Calculated properties

[rSCAN] titanium monosilicide (TiSi) (space group Cmmm) (remark: doubtful: it includes the strain energy of another functional's geometry): ΔH_f = -0.53 eV/atom; vs lab value: TiSi (Pnma): formation enthalpy = -164.6 kJ/mol (298 K)
[GGA-PBEsol] NbRu₂TiO₈ (space group Cmmm) (remark: doubtful): ΔH_f = -1.97 eV/atom
[GGA-PBEsol] Ti₂SnSr₃O₉ (space group Cmmm): maximum first-shell Ti–neighbour separation r_max = 1.982 Å
[HSE] SnSi₅Ge₆ (space group P3m1), +3% biaxial strain in the (0001) plane, other dimensions held: calculated bandgap = 0.00 eV
[GGA-PBE] TiHf₄C₂N₃ (space group R3m), +0.75% uniaxial strain along [0001]: average DOS within approximately ±0.2 eV of the Fermi level = 0.255 states/eV per atom
[HSE06@PBE] zinc-blende gallium(III) nitride, -2.4% biaxial strain in the (001) plane: calculated bandgap = 3.12 eV; vs lab value: unstrained GaN (zincblende, F-43m): band gap = 3.3 eV (0 K)
[PET-OMAD-S (machine-learned potential)] AlGaIn₂As₄ (space group Pmm2): softest optical mode frequency at q = 0 (negative if unstable) = 49.39 cm⁻¹
[LDA] SnNiCuAg (space group R3m) (remark: doubtful: it includes the strain energy of another functional's geometry): ΔH_f = 0.10 eV/atom
[LDA] Ti7V (space group P-6m2): average DOS within approximately ±0.2 eV of the Fermi level = 1.369 states/eV per atom
[MS2] Ge₂TeS₂Se, 2D form (remark: doubtful): average DOS within approximately ±0.2 eV of the Fermi level = 0.284 states/eV per atom
[GGA-PBEsol] TaHfGe₂ (space group P4/mmm) (remark: without LO-TO splitting): ω_max(Γ) = 260 cm⁻¹
[LDA] 2H-WSe2 (space group P63/mmc) (remark: without LO-TO splitting): ω_max(Γ) = 306 cm⁻¹; vs lab value: highest zone-centre phonon = 310 cm⁻¹ (resonant Raman scattering)
[vdW-DF] Mg4ZnO5 (space group R-3m): hole conductivity effective mass (directional harmonic mean) = 1.212 m₀
[PBE0] Cu2GaAlO4 (space group P-3m1): calculated bandgap = 3.63 eV; vs lab value: CuAl0.5Ga0.5O2 (alloy, R-3m): band gap = 2.84 eV (optical absorption)
[PBE+U] CrMgCa₃O₆ (space group C2/c): largest local spin magnetic moment μ_spin = 2.030 μ_B
[PBE+U] CaV2As2O10 (space group Fdd2): ΔH_f = -2.29 eV/atom
[GLLB-SC] Ga3P2As (space group P3m1), +1.6% biaxial strain in the (0001) plane: calculated E_g^dir = 1.887 eV
[rVV10] 2H-tungsten disulphide (space group P6₃/mmc): bulk modulus = 60 GPa; vs lab value: bulk modulus = 61 GPa
[GFN1-xTB (tight binding)] Al₃GaP₂As₂ (space group Pm), +1.6% uniaxial strain along [001]: volume = 21.9 Å^3/atom
[HSE06@PBE] TaNbO5 (space group P2/m), +2.25% biaxial strain in the (001) plane: calculated bandgap = 4.28 eV
[r²SCAN] Al₂IrMn (space group P4/mmm), on the lattice of MnNiAl2: average DOS within approximately ±0.2 eV of the Fermi level = 0.467 states/eV per atom, ⟨v_F⟩ = 4.086 10⁵ m/s, degree of spin polarisation around E_F = -75.20 %, largest local spin magnetic moment μ_spin = 1.915 μ_B
[GGA-PBE] Ni₂PdCo₂Fe₅ (space group P4/mmm): magnetization M = 1.89 μB per atom
[rev-vdW-DF2] PtZrS₄ (space group P2/m): volume = 20.3 Å^3/atom
[revPBE] VGeO4 (space group Cmmm): magnetization M = 0.17 μB per atom